DFT results

According to RPBE, intermetallic MnFeCo₃Pd₃ in P4mm (+1.6% biaxial strain in the (001) plane, other dimensions held) has a computed band gap of 0.00 eV.

At the PET-OMat-S (machine-learned potential) level, ordered Ta₀.₇₅Nb₀.₂₅P in Pmm2 shows an incompressibility of 196 GPa.

At the SevenNet-0 (machine-learned potential) level, KTlSnF₆ (potassium thallium tin fluoride) in P3m1 shows a mean atomic volume of 17.5 Å³/atom.

Measurements on Ba2ZrTiO6 (alloy, Pm-3m) find a band gap of 3.3 eV (diffuse reflectance). At the r2SCAN+rVV10 level, Ba2ZrTiO6 in Fm-3m (started as Fm-3m) shows a computed band gap of 2.80 eV.

According to PET-OMat-S (machine-learned potential), V3Co4NiSi4 in Pm has a minimum optical phonon frequency ω_min at the Γ point (imaginary modes negative) of 121.1 cm⁻¹.

According to DFT (PBEsol), intermetallic NbWCo₄ in F4̄3m (+3% uniaxial strain along [001], other dimensions held) has an average nearest-neighbour interatomic distance of 2.459 Å, a shortest Co–X distance (X in the first shell) of 2.320 Å and a longest Co–neighbour distance in the first coordination sphere of 2.369 Å.

At the PBE+U level, Ca₃V₂O₇ (calcium vanadium oxide) in Cmc2₁ shows a mean atomic volume of 12.1 Å³/atom.

According to DFT (r2SCAN), YFe₄Co₃O₁₂ (yttrium iron cobalt oxide) in Im3̄ has a magnetic moment per atom of 0.20 μ_B/atom.

Measurements on unstrained AlAs (F-43m) find a = 5.662 Å and a density of 3.79 g/cm³ (298 K). At the DFT (PBE) level, B3 AlAs (-1% uniaxial strain along [111]) shows an a-axis lattice constant of 5.721 Å, a density ρ of 3.615 g cm⁻³, an average nearest-neighbour interatomic distance of 2.469 Å, a shortest Al–X distance (X in the first shell) of 2.469 Å, a longest Al–neighbour distance in the first coordination sphere of 2.480 Å and a mean transverse normal strain of 0.202 %.

At the DFT (PBEsol) level, Rb₂PbSnIBr₅ in Pmmm shows a density ρ of 4.199 g cm⁻³, an average nearest-neighbour interatomic distance of 3.121 Å, an a-axis lattice constant of 5.784 Å, a lattice parameter b of 6.039 Å, a length of lattice vector c of 11.59 Å and an average distance from the Rb site to its 12 nearest neighbors of 4.154 Å.

According to PBE0, Mg₃Al₂N₄ (magnesium aluminum nitride) in C2/c (+1.5% uniaxial strain along [001]) has a computed band gap of 4.54 eV.

According to DFT (PBEsol), In2GaAl3N6 in Cm (+2.4% uniaxial strain along [100], other dimensions held) has an average nearest-neighbour interatomic distance of 1.954 Å, a shortest N–X distance (X in the first shell) of 1.894 Å and a longest N–neighbour distance in the first coordination sphere of 2.181 Å.

According to DFT (PBEsol), intermetallic Mn₂Fe₂CoNi₃ in P4mm (-1.5% biaxial strain in the (001) plane) has an a-axis lattice constant of 2.396 Å, a length of lattice vector c of 14.35 Å, a density ρ of 9.199 g cm⁻³, an average nearest-neighbour interatomic distance of 2.393 Å, a shortest Fe–X distance (X in the first shell) of 2.396 Å and a longest Fe–neighbour distance in the first coordination sphere of 2.499 Å.

At the DFT (PBEsol) level, NaCuSe (sodium copper selenide) in P4/nmm (-1.2% uniaxial strain along [110]) (remark: without LO-TO splitting) shows a highest phonon wavenumber at q = 0 (without LO–TO splitting) of 199 cm⁻¹.

According to DFT (PBE), In₃PAs₂ in P3m1 has a mean atomic volume of 28.3 Å³/atom.

At the DFT (PBE) level, Fe₃SnSi (iron tin silicide) in R3m (+2% biaxial strain in the (0001) plane) shows a magnetic moment per atom of 1.13 μ_B/atom.